bismuthyl fluoride (BiOF) (R-3m); HSE06+D3; average volume per atom: 15 A^3/atom; vs experiment: BiOF (P4/nmm): volume 14.66 Å³/atom (diffraction)
Sr3Al2Sn4 (C2/m); DFT (PBEsol); average volume per atom: 29 A^3/atom
GaSnNi4Ti2 (P4/mmm); HSE06 hybrid DFT; average volume per atom: 13 A^3/atom
CsCl-type strontium monotelluride, under an applied pressure of 2 GPa; PET-MAD-S 1.6 (machine-learned potential); average volume per atom: 32 A^3/atom
Co3Ru5 (Im-3m); PET-OMat-S (machine-learned potential); average volume per atom: 13 A^3/atom
CoMn2S2O4 (Cm), uniaxially strained by -1.6% along [010]; r²SCAN+rVV10; average volume per atom: 13 A^3/atom
CoFe3Nb2 (P6_3/mmc), under an applied pressure of 4 GPa; GAM (remark: doubtful); average volume per atom: 14 A^3/atom
Cu4MnS5 (I-4), +1% (001) biaxial strain; DFT (PBEsol); average volume per atom: 17 A^3/atom
Al3Ru (P6_3/mmc); r2SCAN meta-GGA; average volume per atom: 15 A^3/atom
In5AsSb4 (R3m); DFT (PBEsol); average volume per atom: 33 A^3/atom
Fe2Si (P-62m), at 3 GPa; DFT (PBEsol); average volume per atom: 11 A^3/atom
Cs2Tl2NiPdSe4 (Pmm2); r²SCAN+rVV10; average volume per atom: 29 A^3/atom